When CsCl-type MgPd (Pm3̄m) is calculated with DFT (PBEsol), the calculated density is 7.001 g cm⁻³, the ⟨d_NN⟩ is 2.721 Å, the cell length a is 3.142 Å and the mean distance between the magnesium site and the 8 closest atoms is 2.721 Å. When MgPd (Pm-3m) is measured, a = 3.16 Å (diffraction).

When B2 ScAg (Pm-3m) is calculated with DFT (PBEsol), the calculated density is 6.545 g cm⁻³, the ⟨d_NN⟩ is 2.931 Å, the cell length a is 3.385 Å and the mean distance between the silver site and the 8 closest atoms is 2.931 Å. In experiments on it, a = 3.412 Å (experimental lattice constant quoted from earlier work).

When zinc-blende AlAs (F-43m) (-0.75% biaxial strain in the (110) plane) is calculated with DFT (PBEsol), the calculated density is 3.732 g cm⁻³, the ⟨d_NN⟩ is 2.447 Å, the distance from arsenic to the closest atom in its first coordination shell is 2.447 Å, the largest As–ligand distance in the first coordination shell is 2.455 Å and the relative change in the (110) interplanar spacing is 0.494 %. Experimentally, unstrained AlAs (zincblende, F-43m) has a density of 3.74 g/cm³ (300 K).

We ran DFT (PBEsol) on NiAs-type PtPb and found that its calculated density is 15.22 g cm⁻³, its ⟨d_NN⟩ is 2.786 Å, its cell length a is 4.304 Å, its lattice parameter c is 5.470 Å and its mean distance between the lead site and the 6 closest atoms is 2.837 Å. In experiments on PtPb (P63/mmc), a = 4.258, c = 5.467 Å (anti-NiAs type, 298 K).

We ran DFT (PBEsol) on B2 TaW (m/n superlattice, m = 1, n = 1) and found that its calculated density is 18.34 g cm⁻³, its ⟨d_NN⟩ is 2.779 Å, its cell length a is 3.209 Å, its average distance from W to its 8 nearest neighbors is 2.779 Å and its average distance from Ta to its 8 nearest neighbors is 2.779 Å.

When Y₂InCu₃O₆ (C2/m) is calculated with DFT (PBEsol), the calculated density is 5.465 g cm⁻³, the ⟨d_NN⟩ is 1.919 Å, the cell length a is 5.981 Å, the lattice constant b is 10.36 Å, the lattice parameter c is 6.025 Å and the interaxial angle β in the conventional cell is 109.4 °.

When ScAlN₂ (P4/mmm) is calculated with DFT (PBEsol), the calculated density is 4.182 g cm⁻³, the ⟨d_NN⟩ is 2.145 Å, the average distance from Sc to its 6 nearest neighbors is 2.149 Å and the average distance from Al to its 6 nearest neighbors is 2.149 Å.

When Mo2ZrCN2 (P3m1) is calculated with r2SCAN meta-GGA, the calculated density is 8.211 g cm⁻³, the ⟨d_NN⟩ is 2.171 Å, the cell length a is 3.111 Å, the lattice parameter c is 7.798 Å and the mean distance between the molybdenum site and the 6 closest atoms is 2.195 Å.

We ran DFT (PBEsol) on RuOs₃Al₈ (Immm) and found that its calculated density is 8.928 g cm⁻³, its ⟨d_NN⟩ is 2.595 Å, its cell length a is 4.453 Å, its lattice constant b is 8.327 Å, its lattice parameter c is 8.905 Å and its average distance from Os to its 14 nearest neighbors is 2.788 Å.

We ran DFT (PBEsol) on Al (Fm-3m) (-0.5% biaxial strain in the (110) plane) (remark: doubtful: the k-mesh, or the interpolation on it, may be too coarse) and found that its calculated density is 2.779 g cm⁻³, its ⟨d_NN⟩ is 2.824 Å, its distance from aluminum to the closest atom in its first coordination shell is 2.824 Å, its largest Al–ligand distance in the first coordination shell is 2.860 Å and its relative change in the (110) interplanar spacing is 0.755 %. In experiments on unstrained Al (cubic, Fm-3m), the density is 2.7 g/cm³ (293 K).

When Na₃OI (Pm3̄m) is calculated with DFT (PBEsol), the calculated density is 3.451 g cm⁻³, the ⟨d_NN⟩ is 2.529 Å, the cell length a is 4.672 Å and the mean distance between the sodium site and the 2 closest atoms is 2.336 Å. As measured, it has a = 4.689 Å (295 K, powder X-ray diffraction).

When B1 strontium oxide (under biaxial strain of -1% in the (001) plane) is calculated with DFT (PBEsol), the calculated density is 5.194 g cm⁻³, the ⟨d_NN⟩ is 2.536 Å, the distance from strontium to the closest atom in its first coordination shell is 2.536 Å, the largest Sr–ligand distance in the first coordination shell is 2.575 Å and the relative change in the (001) interplanar spacing is 0.546 %. Experimentally, unstrained SrO (Fm-3m) has a density of 5.02 g/cm³.

When zinc blende ZnTe (under biaxial strain of +1.6% in the (001) plane) is calculated with DFT (PBEsol), the calculated density is 5.673 g cm⁻³, the ⟨d_NN⟩ is 2.638 Å, the distance from tellurium to the closest atom in its first coordination shell is 2.638 Å, the largest Te–ligand distance in the first coordination shell is 2.638 Å and the relative change in the (001) interplanar spacing is -1.869 %. Experiment gives unstrained ZnTe (zincblende, F-43m) a density of 5.7 g/cm³.

We ran DFT (PBEsol) on TiSiO4 (F-43m) and found that its calculated density is 1.880 g cm⁻³, its ⟨d_NN⟩ is 1.655 Å, its cell length a is 7.908 Å and its mean distance between the titanium site and the 4 closest atoms is 1.797 Å.

When BAlP₂ (P4̄m2) is calculated with DFT (PBEsol), the calculated density is 2.640 g cm⁻³, the ⟨d_NN⟩ is 2.110 Å, the cell length a is 3.469 Å, the lattice parameter c is 5.212 Å and the mean distance between the boron site and the 4 closest atoms is 2.042 Å.

When rock salt zirconium nitride (under biaxial strain of -0.75% in the (001) plane) is calculated with DFT (PBEsol), the calculated density is 7.500 g cm⁻³, the ⟨d_NN⟩ is 2.259 Å, the distance from zirconium to the closest atom in its first coordination shell is 2.259 Å, the largest Zr–ligand distance in the first coordination shell is 2.283 Å and the relative change in the (001) interplanar spacing is 0.296 %. As measured, unstrained ZrN (B1, Fm-3m) has a density of 7.3 g/cm³ (X-ray).

We ran DFT (PBEsol) on antifluorite lithium selenide (Fm3̄m) (under biaxial strain of +1% in the (001) plane) and found that its calculated density is 2.890 g cm⁻³, its ⟨d_NN⟩ is 2.588 Å, its distance from selenium to the closest atom in its first coordination shell is 2.588 Å, its largest Se–ligand distance in the first coordination shell is 2.588 Å and its relative change in the (001) interplanar spacing is -0.532 %. As measured, unstrained Li2Se (fluorite, Fm-3m) has a density of 2.83 g/cm³ (X-ray).

We ran DFT (PBEsol) on tantalum diarsenide (TaAs₂) (I4/mmm) and found that its calculated density is 11.24 g cm⁻³, its ⟨d_NN⟩ is 2.756 Å, its cell length a is 3.393 Å, its lattice parameter c is 8.491 Å and its mean distance between the arsenic site and the 10 closest atoms is 2.799 Å. Measurements on TaAs2 (NbAs2 type, C2/m) find a density of 10.34 g/cm³ (X-ray density, X-ray diffraction).

We ran DFT (PBEsol) on TiTaMoAl (P4mm) and found that its calculated density is 9.097 g cm⁻³, its ⟨d_NN⟩ is 2.729 Å, its cell length a is 3.249 Å, its lattice parameter c is 6.083 Å and its mean distance between the molybdenum site and the 12 closest atoms is 2.859 Å.

We ran DFT (PBEsol) on LiPdAl2 (Fm-3m) and found that its calculated density is 5.024 g cm⁻³, its ⟨d_NN⟩ is 2.619 Å, its cell length a is 6.048 Å and its mean distance between the palladium site and the 8 closest atoms is 2.619 Å. Experiment gives it a = 6.046 Å (diffraction).

When rock-salt BaS (Fm-3m) (+2.4% biaxial strain in the (001) plane) is calculated with DFT (PBEsol), the calculated density is 4.224 g cm⁻³, the ⟨d_NN⟩ is 3.151 Å, the distance from barium to the closest atom in its first coordination shell is 3.151 Å, the largest Ba–ligand distance in the first coordination shell is 3.251 Å and the relative change in the (001) interplanar spacing is -0.742 %. In the lab, unstrained BaS (Fm-3m) shows a density of 4.25 g/cm³.

When HgZnTe2 (R3m) is calculated with DFT (PBEsol), the calculated density is 6.938 g cm⁻³, the ⟨d_NN⟩ is 2.681 Å, the cell length a is 4.447 Å, the lattice parameter c is 21.85 Å and the mean distance between the mercury site and the 4 closest atoms is 2.788 Å.

We ran DFT (PBEsol) on titanium difluoride (TiF₂) (Fm3̄m) and found that its calculated density is 4.311 g cm⁻³, its ⟨d_NN⟩ is 2.206 Å, its cell length a is 5.096 Å and its mean distance between the fluorine site and the 10 closest atoms is 2.411 Å. In the lab, it shows a = 5.156 Å (fluorite). In the lab, TiF2 (phase not stated) shows a density of 3.79 g/cm³ (powder, 298 K).

We ran DFT (PBEsol) on AgMo (P4/nmm) and found that its calculated density is 10.45 g cm⁻³, its ⟨d_NN⟩ is 2.668 Å, its cell length a is 3.246 Å, its lattice parameter c is 6.152 Å and its mean distance between the silver site and the 8 closest atoms is 2.801 Å.